Formula & Symmetry & Method & Mean atomic volume [Å³ per atom] & observed \\
\hline
AgBiGeTe3 & P21/m & r2SCAN+rVV10 & 28.8 & - \\
rhombohedral NaTlSr2Cl6 & R3 & r2SCAN+rVV10 & 30.8 & - \\
tetragonal Hf2AuSb3 & P-4m2 & r²SCAN & 22.7 & - \\
hexagonal BaGaGe & P63/mmc & r²SCAN & 27.9 & - \\
Cs2ScInI6 & Fm-3m & r2SCAN+rVV10 & 45.5 & - \\
orthorhombic Rb2SrI3Br & Immm & r2SCAN+rVV10 & 48.7 & - \\
rhombohedral Pb2GeI6 & R-3m & r2SCAN+rVV10 & 39.9 & - \\
Ta2Te3 & P21/m & r2SCAN+rVV10 & 26.3 & Ta2Te3 (C2/m): volume = 25.83 Å³/atom (diffraction) \\
AmSn(PO4)2 & C2/m & r²SCAN & 13.5 & - \\
triclinic BaSnVF6 & P1 & r2SCAN+U & 15.3 & - \\
tetragonal PbEuCu2F8 & I422 & r²SCAN & 14.2 & - \\
orthorhombic Ba5PtAs2O & Cmc21 & r2SCAN+rVV10 & 32.1 & - \\
tetragonal TiNb5Ru10B4 & P4/m & r²SCAN & 13.1 & - \\
monoclinic TiC2N6H12F6 & C2/m & r2SCAN+rVV10 & 9.3 & - \\
MgMnZn4 & F-43m & r²SCAN & 15.1 & - \\
hexagonal Mg7Al & P-6m2 & r²SCAN & 21.6 & - \\